Calculated properties

| formula | symmetry | system | theory | theoretical band gap [eV] | measured |
|---|---|---|---|---|---|
| TiCa₂SiO₆ | No. 14 | - | HSE06 | 4.4 | - |
| PtBa₃O₄ | No. 35 | - | HSE06 | 1.7 | - |
| Ca4MgTeSe4 | I4/m | - | HSE06 with spin-orbit coupling | 2.7 | - |
| Al₂ZnGeP₄ | No. 82 | - | HSE06 | 2.0 | - |
| In₄GeS₄ | No. 205 | - | HSE06 | 2.0 | - |
| BeZnHgTe₃ | No. 20 | - | G0W0 with spin-orbit coupling | 1.9 | - |
| AlAsO₄ | No. 14 | - | DD-RSH-CAM with spin-orbit coupling | 8.0 | - |
| AlAgY₂O₅ | No. 187 | - | r2SCAN | 3.3 | - |
| SrCaO₄ | No. 5 | - | HSE06 | 5.3 | - |
| Pt₂FeW | No. 123 | - | r2SCAN | 0.0 | - |
| NaSiO(OH)3 | P213 | - | r²SCAN+rVV10 | 5.3 | - |
| SnAl₂CdN₄ | No. 7 | - | DD-RSH-CAM with spin-orbit coupling | 3.0 | - |
| Ti2AuN | P63/mmc | - | HSE06 | 0.0 | - |
| As₂₃Se₂S₂₄Br₂₃ | No. 1 | nonmagnetic calculation | HSE06+D3 | 1.7 | - |
| In₅OsB₆O₁₈ | No. 2 | - | r2SCAN | 0.9 | - |
| Zn₂CdMgSe₄ | No. 160 | - | HSE06 | 2.0 | - |
| Th₅LaK₂O₁₁N | No. 8 | - | HSE06 | 3.9 | - |
| In₄Mg₄SiTe₁₂ | No. 82 | - | HSE06 | 1.6 | - |
| VNaN₂ | No. 146 | - | HSE06 | 2.0 | - |
| Ni₉Bi₂Se₂S₆ | No. 47 | - | r2SCAN | 0.0 | - |
| HfSiTe₄ | No. 36 | - | HSE06 | 0.7 | - |
| TiWO5 | P4/n | - | HSE06 | 4.1 | - |
| CuNbF8 | P21/c | - | HSE06 | 3.9 | - |
| Ni₂Y₂O₇ | No. 227 | - | HSE06 | 1.8 | - |
| CuK₄Rb₁₃C₁₈O₁₈N₁₈ | No. 1 | - | HSE06 | 5.3 | - |
| SrN | No. 12 | - | HSE06 | 1.0 | - |
| V₂InLi₃O₈ | No. 146 | - | r2SCAN | 3.6 | - |
| SrBaSi₃O₈ | No. 14 | - | HSE06 | 6.1 | - |
| Zn₂MgO₃ | No. 186 | - | HSE06 | 3.1 | Zn2MgO3 (alloy, P63mc): band gap = 3.99 eV (film, optical transmission) |
| TiB₂O₅ | No. 14 | - | HSE06 | 3.8 | - |
| BiLuO₄ | No. 141 | - | HSE06+D3 | 2.5 | - |
| Bi₃SbS₆ | No. 11 | - | HSE06 | 1.6 | - |